A neutral indium-site vacancy (VIn) (site 2 of 4) in monoclinic EuAg4In8 in C2/m, #12 (26 atoms per supercell) was studied in DFT-HSE06, where its density of states within about 0.4 eV of the Fermi level equals 0.293 states/eV per atom, its spin polarisation near the Fermi level equals 0.49 %, its net spin moment of the cell equals 14.19 μB and its largest spin moment on one atom equals 7.016 μB. Within DFT-PBEsol, a neutral La vacancy in La2Pd3IrSn4 in P-4m2 (30-atom cell) is found to have a mean outward shift of the defect site's first shell of neighbours of 0.001 Å and a largest shift of a host atom of 0.152 Å. the (001) NaCl-type USb surface (t_film = 15.2 Å) was studied in PET-OMat-S (machine-learned potential), where its surface energy equals 0.66 J/m². Within SevenNet-0 (machine-learned potential), RbScO2 in I-42d is found to have a volume of 19.9 Å³ per atom. Experimentally, RbScO2 (P63/mmc) has a volume of 14.63 Å³/atom (diffraction). Within HSEsol, trigonal Nb3MoCo8 in P3m1, #156 is found to have a density of states within about 0.4 eV of the Fermi level of 0.554 states/eV per atom, a spin polarisation near the Fermi level of -10.31 % and a largest spin moment on one atom of 2.162 μB. the (100) orthorhombic CdHgS2 surface in Pna21, #33 (t_film = 7.2 Å) was studied in DFT-HSE06, where its ionization potential equals 6.30 eV. The (100) surface of BaNiSnGe2 in I4mm (9.1 Å film) was studied in DFT (LDA) (remark: doubtful), where its density of states within about 0.2 eV of the Fermi level equals 0.448 states/eV per atom. A chlorine dopant on an iron site (ClFe) (4-fold site) in magnetite (Fe3O4) (1/12 substitution) was studied in DFT-PBEsol (remark: doubtful: the cell isn't fully relaxed), where its density of states within about 0.4 eV of the Fermi level equals 0.794 states/eV per atom, its spin polarisation near the Fermi level equals -73.15 %, its net spin moment of the cell equals 28.67 μB and its largest spin moment on one atom equals 3.623 μB. Within DFT-r2SCAN, monoclinic Cu2CdGeSTe3 in Cm, #8 (remark: doubtful: the gap is so narrow that the bands may be inverted) is found to have a hole mass (harmonic mean over directions) of 0.156 m_e. Within DFT-HSE06, the (001) monoclinic BiGaO3 surface in P21/c, #14 (t_film = 3.8 Å) is found to have a surface energy of 0.30 J/m². Y2ZnSn in P21/m was studied in PET-OMat-S (machine-learned potential), where its shear modulus (Hill average) equals 30.65 GPa, its Young's modulus (Hill average) equals 78.65 GPa, its Poisson's ratio (Hill average) equals 0.283, its longitudinal speed of sound in a polycrystal equals 4.184 km/s, its transverse speed of sound in a polycrystal equals 2.301 km/s and its elastic Debye temperature equals 257.9 K. Within DFT (LDA), triclinic Pb4S3Se in P-1, #2 is found to have a computed gap between filled and empty levels of 0.113 eV. A sheet of ZrSe2 in R-3m (2 layers) was studied in vdW-DF-cx (remark: doubtful), where its mean electron effective mass equals 0.37 electron masses. Within BLYP, a neutral S-on-Se antisite (site 3 of 3) in Zn2SSe in Pm (24-atom cell, from the pure elements) (remark: doubtful: it includes the strain energy of another functional's geometry) is found to have a formation energy of -0.40 eV. Within DFT-r2SCAN, a (001)-oriented film of TiPt4 (~14 Å thick, indexed on the ordered crystal's axes) is found to have a density of states within about 0.2 eV of the Fermi level of 0.816 states/eV per atom. orthorhombic YPt4Ge in Pmma, #51 was studied in PET-OMAD-S (machine-learned potential), where its lowest optical phonon at the zone centre (negative if imaginary) equals 46.40 cm⁻¹.